DFT (PBEsol) run on WMo₂Nb (P4/mmm) finished: volume = 15.9 Å³ per atom
HSE03 run on NaCl-type magnesium selenide, [110]–[001] shear strain: +1.8% finished: calculated band gap = 2.34 eV [experiment: unstrained MgSe (zinc blende, F-43m): band gap 4.05 eV (300 K)]
hybrid DFT (HSE06) run on VMoN (P31m) (remark: doubtful: it includes the strain energy of another functional's geometry) finished: formation energy = -0.66 eV per atom
DFT (r2SCAN) run on KCsH₂ (R3m) finished: lowest optical phonon at the zone centre (negative if imaginary) = 56.72 cm⁻¹, mean electronic relative permittivity = 2.817, long-wavelength refractive index (mean over directions) = 1.679, birefringence (extraordinary less ordinary index) = 0.024
PBEsol+D3 run on SrMg2Bi2 (I4/mmm) finished: volume = 29.9 Å³ per atom
DFT (r2SCAN) run on MgCdVO4 (Cm) finished: largest spin moment on one atom = 0.849 μB
hybrid DFT (HSE06) run on YAgTiS4 (Imma) finished: calculated band gap = 0.78 eV
DFT (PBEsol) run on MgTaAu2 (P4/mmm), on the lattice of MgTaIr2 finished: resistivity at 300 K = 12.9 μΩ cm
rev-vdW-DF2 run on MgK₂GeSe₂S₂ (C2) finished: energy of mixing from K2MgGeSe4 and K2MgGeS4 in the I-42m structure = 6.057 meV/atom
DFT (PBEsol) run on RhBaGe₃ (I4mm) finished: formation energy = -0.63 eV per atom
hybrid DFT (HSE06) run on WMoPd4 (P4/mmm) (remark: doubtful: it includes the strain energy of another functional's geometry) finished: formation energy = -0.08 eV per atom
DFT (PBEsol) run on MnCuGdGe₂ (I4̄m2), ε_biax = -3.6% in the (100) plane, all other strains zero finished: density of states within about 0.2 eV of the Fermi level = 0.546 states/eV per atom, spin polarisation near the Fermi level = -23.13 %, largest spin moment on one atom = 7.062 μB, energy relative to the unstrained cell = 37.84 meV/atom, mean in-plane stress, positive in tension = -10.98 GPa
DFT (PBEsol) run on Ni₂SmP₂ (Fmmm), +1% (001) biaxial strain finished: net magnetic moment = 0.00 μB per atom
PET-OMAD-S (machine-learned potential) run on Cu₅AuPt₂ (I4/mmm) (remark: without LO-TO splitting) finished: highest zone-center phonon frequency = 240 cm⁻¹
DFT-LDA run on CuBaAs (P6̄m2) finished: formation energy = -0.77 eV per atom
mBEEF run on IrNiLa₂ (Cm) finished: density of states within about 0.4 eV of the Fermi level = 1.020 states/eV per atom
hybrid DFT (HSE06) run on Ga3AlPAs3 (R3m), +2.4% biaxial strain in the (11-20) plane finished: volume = 23.1 Å³ per atom
AM05 run on La4O4BrClI2 (I4mm) (remark: doubtful: it relaxed to a cell whose proportions differ from the given one's by over 8%) finished: volume = 27.4 Å³ per atom
DFT (PBEsol) run on In₂AlRbCl₆ (R3) finished: calculated band gap = 3.43 eV
hybrid DFT (HSE06) run on RuWV₂Ta₂ (P4mm) finished: volume = 15.1 Å³ per atom
r2SCAN+D3(BJ)-ATM run on TaNb₂MoC₄ (Pmmm) finished: density of states within about 0.2 eV of the Fermi level = 0.397 states/eV per atom
DFT (r2SCAN) run on WPd2Ag (P4/mmm), +1.5% biaxial strain in the (001) plane (remark: without LO-TO splitting) finished: highest zone-center phonon frequency = 206 cm⁻¹
TPSS run on Ag₂Sc₃In (P4/mmm) finished: volume = 20.6 Å³ per atom
DFT (PBEsol) run on Zn₂MgS₂Se (Imm2) finished: static dielectric constant = 8.6
DFT (PBEsol) run on YBO3 (P21/m) finished: mean distance from the Y site to its 12 nearest neighbours = 2.560 Å
MACE-MPA-0 (machine-learned potential) run on A15 AuTa₃, +1% [001] uniaxial strain finished: volume = 17.4 Å³ per atom [experiment: unstrained AuTa3 (Pm-3n): volume 17.78 Å³/atom (diffraction)]
GAM run on Ni₂Sr₄Ba₂SO₇ (P1̄) finished: largest spin moment on one atom = 1.277 μB
evGW0@PBEsol run on CaGeO3 perovskite (Pnma), -0.75% biaxial strain in the (100) plane finished: calculated band gap = 4.52 eV
DFT (PBEsol) run on CuBSSe (I2₁2₁2₁) finished: bulk modulus = 114 GPa
RPA@r2SCAN run on NaK₂As (F4̄3m) finished: formation energy = -0.45 eV per atom
hybrid DFT (HSE06) run on L12 PtPd3 (Pm-3m) (remark: doubtful) finished: mean Fermi velocity = 3.056 10⁵ m/s
BEEF-vdW run on Mo₂PtSnS₈ (P6̄m2) (remark: doubtful: it relaxed to a cell whose proportions differ from the given one's by over 8%) finished: formation energy = -0.35 eV per atom